Calculated properties

ε-dititanium nitride [P4₂/mnm], biaxially strained by +2.4% in the (100) plane, cell otherwise fixed by HSE06 hybrid DFT (remark: doubtful: the k-mesh, or the interpolation on it, may be too coarse) → density of states within about 0.2 eV of the Fermi level 0.374 states/eV per atom
Ta3SnO8 [P2] by DFT-LDA (remark: doubtful: it includes the strain energy of another functional's geometry) → formation energy -2.9 eV/atom
YGe2TaO8 [I-4m2], +4.5% uniaxial strain along [001] by LAK → energy relative to the unstrained cell 24.62 meV/atom, uniaxial stress, positive in tension 14.50 GPa
ordered In₀.₂₅Ga₀.₇₅P₀.₅As₀.₅ [R3m], at p = 8 GPa by DFT (PBEsol) → elastic Debye temperature 338.1 K
Ba₆ZrO₈ [Fm3̄m] by DFT (PBEsol) → formation energy -2.9 eV/atom
V₃Cr₃Sb₂ [R32] by DFT (PBEsol) → volume 14 Å³/atom
PbCuSeF [P4/nmm] by r²SCAN+D3(BJ) → volume 18 Å³/atom
InAlTe₃ [Pm3̄m] by HSE06 hybrid DFT → theoretical band gap 0.0 eV
barium yttrium tantalate (Ba₂YTaO₆) [P4/mmm] by HSE06@PBE → theoretical smallest direct gap 2.599 eV [expt.: Ba2YTaO6 (Fm-3m): band gap 4.6 eV (powder, diffuse reflectance)]
yttrium tantalate (YTaO₄) [P2/c], at the lattice parameters of TiTaO₄ by LAK → theoretical smallest direct gap 4.961 eV [expt.: unstrained YTaO4 (C2/c): band gap 5.0 eV (transmittance)]
HfNb2MoC4 [C2/m] by vdW-DF-C09 → volume 11 Å³/atom
C14 TaCo₂ [P6₃/mmc], biaxially strained by +0.5% in the (0001) plane by r2SCAN meta-GGA → lattice constant a 4.735 Å, lattice constant c 7.678 Å, density 13.31 g/cm³, mean distance to the nearest neighbour 2.490 Å, shortest distance from Co to its first shell of neighbours 2.357 Å, longest distance from Co to its first shell of neighbours 2.377 Å [expt.: unstrained TaCo2 (α, MgZn2 type, P63/mmc): a = 4.797, c = 7.827 Å (X-ray diffraction), density 12.73 g/cm³ (X-ray density, X-ray diffraction)]
HfPd₇ [Fm3̄m], at p = 3 GPa by DFT (PBEsol) → density of states within about 0.2 eV of the Fermi level 0.892 states/eV per atom, shear modulus (Hill average) 74.92 GPa, Young's modulus (Hill average) 201.6 GPa, elastic constant C11 271.9 GPa, elastic constant C12 190.6 GPa, elastic constant C44 112.7 GPa
ordered Ga₁.₂₅Al₀.₇₅NAs [R3m] by PET-OMAD-S (machine-learned potential) → formation energy -0.3 eV/atom
ordered ZnSn₀.₅Ge₀.₅S₃ [R3] by rev-vdW-DF2 → formation energy -0.5 eV/atom
InAl4P4Sb [R3m], +1% biaxial strain in the (0001) plane by DFT (PBEsol) (remark: doubtful: the gap is so narrow that the bands may be inverted) → electron effective mass 0.36 m_e
In₂BiSe [P4/mmm] by GAM → volume 32 Å³/atom
Li₂HgSiSe₄ [Ama2] by DFT (PBEsol) (remark: doubtful) → hole mass (harmonic mean over directions) 0.627 m_e
C₂₀H₈Cl₄N₂ [P2₁/c], at p = 3 GPa by HISS → theoretical smallest direct gap 0.877 eV
CaRh₃Ge₂ [P6/mmm], uniaxial [0001] strain of -1% by DFT-LDA (remark: doubtful: the k-mesh, or the interpolation on it, may be too coarse) → density of states within about 0.2 eV of the Fermi level 0.319 states/eV per atom
BaMnAs2O8 [C2/m] by r2SCAN meta-GGA → largest spin moment on one atom 2.797 μB
Al₃As₂Sb [Immm] by HSE06 hybrid DFT (remark: without LO-TO splitting) → highest zone-center phonon 295 cm-1
CsKNaP [P-3m1] by DFT (PBEsol) (remark: without LO-TO splitting) → highest zone-center phonon 181 cm-1
In2BP2As [Cm] by MACE-MPA-0 (machine-learned potential) → formation energy 0.0 eV/atom
CsRb₂ReO₄ [I4̄] by r2SCAN meta-GGA (remark: doubtful) → electron effective mass 2.61 m_e
AuCuFe₂O₄ [P6̄m2] by DFT (PBEsol) (remark: doubtful: it relaxed to a cell whose proportions differ from the given one's by over 8%) → magnetic moment 0.3 μB/atom
In₂NSb [P3m1] by SevenNet-l3i5 (machine-learned potential) → volume 23 Å³/atom
C₁₆H₂₀S₂ [P1̄], at p = 1 GPa by rVV10 (remark: without LO-TO splitting) → highest zone-center phonon 3134 cm-1
NaAs₃O₄Br₂ [Amm2] by mTASK → electron effective mass 0.51 m_e
C₆H₇N₃OS [P2₁/c], at p = 3 GPa by DD-r²SCANH → theoretical band gap 4.2 eV
Cu₅Ge [C2/m], biaxially strained by -1.2% in the (100) plane by r2SCAN meta-GGA → volume 12 Å³/atom
CH₄N₂Te [Pnma] by rMGGAC → theoretical smallest direct gap 3.404 eV